First-principles data

In the lab, unstrained MoTe2 (P63/mmc) shows a smallest direct gap of 1.06 eV (spectroscopic ellipsometry).
Task: estimate the rMS-RPBEl result for hexagonal molybdenum ditelluride (-1% [11-20] uniaxial strain).
Answer: calculated minimum direct band gap 1.050 eV

Q: What does optPBE-vdW give for monoclinic CdMg$_{2}$Ba$_{3}$O$_{6}$ [C2]?
A: The ΔH$_{f}$ is -2.57 eV per atom.

Task: estimate the rVV10 result for monoclinic AuAgS [P2$_{1}$/m] (biaxial ε$_{∥}$ = -2%, (100) plane).
Answer: V/N 22.9 Å³/atom

Q: What does vdW-DF give for tetragonal SnYLa$_{2}$N [P4/mmm]?
A: The V/N is 26.5 Å³/atom.

Q: What does PET-OMAD-S (machine-learned potential) give for tetragonal Ag$_{2}$MgGeTe$_{4}$ [I-42m]?
A: The V/N is 31.3 Å³/atom.

Task: estimate the DFT-LDA result for monoclinic CuRh$_{2}$Ir$_{2}$ [Cm] (at 5 GPa).
Answer: density of states within about 0.2 eV of the Fermi energy 0.925 states/eV per atom

Task: estimate the r2SCAN meta-GGA result for MoWO5 [I4mm].
Answer: density of states within about 0.2 eV of the Fermi energy 0.389 states/eV per atom, G$_{Hill}$ 52.21 GPa, Young's modulus E in the Hill approximation 141.0 GPa, stiffness matrix element C11 319.2 GPa, stiffness matrix element C12 181.7 GPa and stiffness matrix element C13 109.4 GPa

Q: What does DFT (PBEsol) give for hexagonal Cu$_{2}$Mg$_{3}$Sr [P6/mmm] (remark: without LO-TO splitting)?
A: The highest optical phonon frequency at Γ is 329 cm^-1.